Calculated properties

Formula & Space group & Functional & Theoretical VBM–CBM gap [eV] & measured \\
\hline
Al2S3 & Cc & HSE06+D3 & 3.88 & Al2S3 (wurtzite): band gap 4.1 eV (298 K) \\
zircon-type ScVO4 & I4_1/amd & r2SCAN meta-GGA & 3.02 & optical gap 3.49 eV (77 K, lowest band of the luminescence excitation spectrum) \\
LiSbP2Se6 & P-31c & G0W0 with spin-orbit coupling & 2.15 & - \\
ScNb4GaSi3 & P21 & r2SCAN meta-GGA & 0.00 & - \\
corundum-type Mg4Ta2O9 & P-3c1 & HSE06 hybrid DFT & 5.97 & - \\
HgTeO3 & Pnma & HSE06 hybrid DFT & 3.86 & - \\
NaC4N3 & R-3c & DD-r2SCANH & 6.73 & - \\
Ba3Bi2ZrO9 & P3c1 & HSE06 hybrid DFT & 1.48 & - \\
SrPbB8O14 & Pm & HSE06 hybrid DFT & 6.26 & - \\
Mo2TeO8 & P-3m1 & HSE06 hybrid DFT & 3.45 & - \\
RaPoO3 & R3m & r2SCAN+rVV10 & 0.71 & - \\
SrRh2P4 & I4/mmm & r2SCAN meta-GGA & 0.00 & - \\
Nb3N4 & P-6m2 & DFT-LDA & 0.00 & - \\
BaCaF6 & P2/m & HSE06 hybrid DFT & 2.25 & - \\
KBaBi & P63/mmc & HSE06 hybrid DFT & 0.30 & - \\
Na4Li3Mo3O12Cl & P-43n & HSE06 hybrid DFT & 6.22 & - \\